DFT results

In the lab, U2SbN2 (I4/mmm) shows a density of 11.116 g/cm³ ((Na0.25Bi0.75)2O2Cl type, X-ray density).
Q: What does r2SCAN+rVV10 give for U2SbN2 (space group I4/mmm, No. 139)?
A: The mass density is 11.21 g/cm³, the decomposition energy ΔEd (compound minus competing phases) is -178 meV per atom, the cohesive energy Ec is 6.38 eV atom⁻¹ and the DOS at the Fermi level is 0.47 per eV per atom.

Q: What does r2SCAN+U give for Ba2MgMoO6 (space group Fm-3m)?
A: The cell volume per atom is 13.3 Å³ per atom.

Task: estimate the PBE result for Cd2Mn3O8 (space group C2/m, No. 12).
Answer: net magnetic moment μ 0.00 Bohr magnetons per atom

Task: estimate the r2SCAN+rVV10 result for KGdSiTe4 (space group P21, No. 4).
Answer: E_f -0.96 eV atom⁻¹

Q: What does r2SCAN+rVV10 give for Cs3RbO2 (space group R3m, No. 160)?
A: The computed minimum direct energy gap is 1.84 eV.

Q: What does HSE06 give for NaBeH3 (space group Pna21, No. 33)?
A: The computed VBM–CBM gap is 6.27 eV.

In the lab, CoO2H (P63/mmc) shows a volume of 7.77 Å³/atom (diffraction).
Task: estimate the r2SCAN+rVV10 result for CoO2H (space group Pnnm, No. 58) (ISPIN = 1).
Answer: cell volume per atom 6.7 Å³ per atom

Task: estimate the PBE result for ScCo3BeB (space group P6/mmm, No. 191).
Answer: highest magnetic moment on any atom 0.19 μB, spontaneous magnetization 0.08 T, modulus of the electron spin polarization P(EF) 28 % and E(lowest non-FM order) − E(FM) 1 meV per magnetic atom

Q: What does r2SCAN give for C15 LaRh2 (space group Fd-3m, No. 227)?
A: The mass density is 10.22 g/cm³, the decomposition energy ΔEd (compound minus competing phases) is -92 meV per atom, the cohesive energy Ec is 5.67 eV atom⁻¹ and the DOS at the Fermi level is 0.41 per eV per atom.

Q: What does r2SCAN+rVV10 give for AgHg2InTe4 (space group I-42m, No. 121)?
A: The compression modulus is 44 GPa.

Measurements on Ca2Sn (Pnma) find a density of 3.47 g/cm³ (single crystal, 273 K).
Task: estimate the PBE result for cubic Ca2Sn (space group Fm-3m).
Answer: mass density 3.05 g/cm³ and cohesive energy Ec 2.95 eV atom⁻¹

Task: estimate the r2SCAN+rVV10 result for CsV2HSe2 (space group P4/mmm, No. 123).
Answer: cell volume per atom 20.8 Å³ per atom

Task: estimate the r2SCAN result for Ba2SrNb2O8 (space group P21/m, No. 11).
Answer: mass density 5.15 g/cm³ and cohesive energy Ec 6.34 eV atom⁻¹

Experimentally, ZnMoTeO6 (P21212) has a volume of 13.16 Å³/atom (293 K, diffraction).
Q: What does PBE give for ZnMoTeO6 (space group P21212, No. 18)?
A: The cell volume per atom is 14.3 Å³ per atom.

Task: estimate the DD-RSH-CAM with spin-orbit coupling result for As4OS3·H2O (space group P1).
Answer: computed DD-RSH-CAM Eg(min. direct) − Eg(fundamental) 0.84 eV

Task: estimate the r2SCAN result for LiEu2CuSb2 (space group P-6m2, No. 187).
Answer: cell volume per atom 25.4 Å³ per atom

Task: estimate the PBE result for RbLuBr4 (space group P2/c).
Answer: net magnetic moment μ 0.00 Bohr magnetons per atom

Task: estimate the r2SCAN result for CaFeC2 (space group Amm2, No. 38).
Answer: net magnetic moment μ 0.00 Bohr magnetons per atom

Task: estimate the r2SCAN result for PtAuSn3Sb3 (space group P-1).
Answer: cell volume per atom 26.9 Å³ per atom

Task: estimate the HSE06 result for KLiGeF6 (space group P312, No. 149).
Answer: computed minimum direct energy gap 8.92 eV

Q: What does r2SCANh give for NaLi2BeAlS4 (space group C2/m, No. 12)?
A: The computed VBM–CBM gap is 4.30 eV.

Q: What does r2SCAN give for NbGaSb (space group P4/nmm, No. 129)?
A: The net magnetic moment μ is 0.00 Bohr magnetons per atom.

Q: What does r2SCAN give for Ba3LaTa3O12 (space group R3m, No. 160)?
A: The E_f is -3.34 eV atom⁻¹.

Task: estimate the PBE result for LaAuAl2Ge (space group I4mm, No. 107).
Answer: cell volume per atom 20.9 Å³ per atom